Simulation summary

GeSi3 [P3m1] was studied in GFN1-xTB (tight binding), where its calculated electronic band gap equals 0.40 eV. Within DFT-LDA, TiTaWMo [#35] (+1.6% (010) biaxial strain) is found to have a calculated electronic band gap of 0.00 eV. CdBiS2Cl [#62] was studied in HSE06@PBE, where its calculated electronic band gap equals 2.89 eV. orthorhombic platinum silicide [#62] (+3% uniaxial strain parallel to [001]) was studied in DFT-LDA, where its calculated electronic band gap equals 0.00 eV. In experiments on unstrained PtSi (B31, Pnma), the band gap is 0 eV (a metal, no gap). tetragonal pentatantalum trisilicide (-0.5% (110) biaxial strain) was studied in DFT (PBE), where its calculated electronic band gap equals 0.00 eV. Experimentally, unstrained Ta5Si3 (I4/mcm) has a band gap of 0 eV (metallic, no gap). cadmium chloride [#166] (-0.75% (0001) biaxial strain) was studied in DFT-LDA, where its calculated electronic band gap equals 3.19 eV. In the lab, unstrained CdCl2 (R-3m) shows a band gap of 6.4 eV (single crystal, near-normal-incidence reflectance). Within DFT (PBE), a 2D form of InSbSeTe2 is found to have a calculated electronic band gap of 0.58 eV. Within DFT (r2SCAN), rocksalt strontium oxide [#225] is found to have a calculated electronic band gap of 3.75 eV. In the lab, it shows a band gap of 5.8 eV. Within DFT (PBEsol), scandium aluminate [#8] (-0.75% (100) biaxial strain) is found to have a calculated electronic band gap of 3.91 eV. Within DFT-LDA, GaAlBi2 [P-4m2] (+1.5% shear strain between [100] and [001]) is found to have a calculated electronic band gap of 0.00 eV. Within WC, wüstite (iron(II) oxide) (+0.8% (111) biaxial strain) is found to have a calculated electronic band gap of 0.00 eV. SnC3 [#115] was studied in DFT (PBE), where its calculated electronic band gap equals 0.25 eV.